Calculated properties

HfO8Ti3 [C222], pressurized to 4 GPa
functional: PET-MAD-S 1.6 (machine-learned potential)
volume: 11.8 Å³ per atom

mohite (dicopper tin trisulfide), -1.6% axial strain in the [010] direction
functional: MACE-MPA-0 (machine-learned potential)
volume: 20.2 Å³ per atom
experiment: unstrained Cu2SnS3 (Cc): volume = 20.11 Å³/atom (diffraction)

Cd2S3Se2Zn3 [R3m], +3% axial strain in the [0001] direction
functional: MACE-MPA-0+D3(BJ) (machine-learned potential)
volume: 23.4 Å³ per atom

AgLi2Sn [F-43m], pressurized to 10 GPa
functional: TPSS
volume: 15.1 Å³ per atom
experiment: AgLi2Sn (F-43m) at ambient pressure: volume = 17.58 Å³/atom (diffraction)

Co2Ni3Pt3 [Pmmm]
functional: PBEsol
volume: 12.3 Å³ per atom

SiSn [I-4m2], pressurized to 3 GPa
functional: PBE
volume: 21.1 Å³ per atom

silver monohydride (AgH) [P6_3mc]
functional: vdW-DF
volume: 12.4 Å³ per atom

H2Li2Pd [I4/mmm]
functional: PBEsol
volume: 9.5 Å³ per atom

Mo3SeTe7W [Pm], +0.5% axial strain in the [100] direction
functional: PBE+D3(BJ)
volume: 23.9 Å³ per atom

AuLi2Sb [F-43m]
functional: MACE-MPA-0 (machine-learned potential)
volume: 18.0 Å³ per atom
experiment: volume = 16.71 Å³/atom (diffraction)

GeHf2O8Zr [Cmmm]
functional: r2SCAN
volume: 11.7 Å³ per atom

Mo2Ni3P [P6_3/mmc]
functional: SevenNet-l3i5 (machine-learned potential)
volume: 12.1 Å³ per atom